Crystal, Space group, Case, Method, Remark, Result, experiment
SnGe, P6₃/mmc, -, DFT (PBE), -, mean Fermi velocity 9.221 10⁵ m/s; energy relative to the Cm structure 124.9 meV/atom, -
C, R3̄, -, DFT (PBE), -, computed band gap 3.43 eV, "C (diamond, Fd-3m): band gap = 5.4 eV (300 K)"
Au₅Bi, R32, +1.6% uniaxial strain parallel to [11̄00], DFT (PBE), -, "density of states within about 0.2 eV of the Fermi level 0.262 states/eV per atom; energy relative to the unstrained cell -0.064 meV/atom; uniaxial stress, positive in tension -0.138 GPa", -
Mn₃Co₃Sn₂, P4mm, -, DFT (PBE), not the ground state, net moment 1.40 μB/atom, -
MgZnO2, Cm, at 4 GPa, HSE06@PBE, -, computed smallest direct gap 3.828 eV, "MgZnO2 (alloy, P63mc): band gap = 4.5 eV (film)"
In₂GaP₃, P3m1, "under uniaxial strain of +1.5% in the [0001] direction, other dimensions fixed", DFT-LDA, -, mean electron mass 0.05 m_e, -
WMoO₆, P2₁/m, -, DFT (PBEsol), -, volume 13.9 Å³/atom, -
Na₂CoMnO₄, P2/c, -, r2SCAN meta-GGA, -, net moment 0.38 μB/atom, -
Au₃Bi, Fm3̄m, -, DFT (PBEsol), -, mean Fermi velocity 10.59 10⁵ m/s, -
TiIr₂NbO₈, Cmmm, -, MACE-MPA-0 (machine-learned potential), -, volume 11.4 Å³/atom, -
GeCO₄, Cc, at the lattice parameters of SiCO₄, DFT (PBEsol), doubtful, mean distance from the Ge site to its 4 nearest neighbours 1.762 Å, -
RbI, P6₃/mmc, "at 1 GPa, starting from the wurtzite structure", B3LYP, -, computed band gap 5.09 eV, "RbI (rocksalt, Fm-3m) at ambient pressure: band gap = 6.1 eV"